Task: estimate the mBEEF result for CaCu4Tl [F-43m].
Answer: volume 15.9 Å³/atom

Task: estimate the HSE result for LuMoN$_3$ [#40].
Answer: volume 14.0 Å³/atom

Q: What does LAK give for Sc3RuAg2 [P4/mmm] (-1% uniaxial strain along [001])?
A: The volume is 19.7 Å³/atom.

Task: estimate the GGA-PBEsol result for Li$_2$RbPSe$_3$S [#8].
Answer: volume 24.3 Å³/atom

Task: estimate the vdW-DF3-opt1 result for MgCd$_3$S$_2$Se$_2$ [#160].
Answer: volume 26.1 Å³/atom

Task: estimate the HSE result for Y$_2$LiSn [#123].
Answer: volume 25.6 Å³/atom

Q: What does GGA-PBEsol give for Co$_3$PtN [#221]?
A: The volume is 10.5 Å³/atom.

Q: What does r²SCAN give for Lu$_3$ZrO [#221]?
A: The volume is 21.1 Å³/atom.

Q: What does rigid-ion Morse (force field) give for Mg$_2$ZnO$_3$ [#9] (ε$_{biax}$ = +2.4% in the (001) plane)?
A: The volume is 12.3 Å³/atom.

Task: estimate the HSE result for V3C2Si [P63/mmc].
Answer: volume 10.2 Å³/atom

Task: estimate the WC result for Cu$_2$ScGaS$_4$ [#82].
Answer: volume 19.6 Å³/atom

Q: What does BLYP+U give for NaLuSe2 [R-3m]?
A: The volume is 26.4 Å³/atom.

Q: What does PET-OMat-S (machine-learned potential) give for VC [#63]?
A: The volume is 8.4 Å³/atom.
In the lab, VC (Fm-3m) shows a volume of 9.14 Å³/atom (diffraction).

Q: What does vdW-DF3-opt1 give for InSb [#129]?
A: The volume is 28.1 Å³/atom.
Experiment gives InSb (F-43m) a volume of 33.85 Å³/atom (diffraction).

Q: What does PET-OMat-S+D3(BJ) (machine-learned potential) give for BiSb$_3$Se$_6$ [#6]?
A: The volume is 26.9 Å³/atom.

Task: estimate the r²SCAN result for Al$_3$Ge [#225].
Answer: volume 16.9 Å³/atom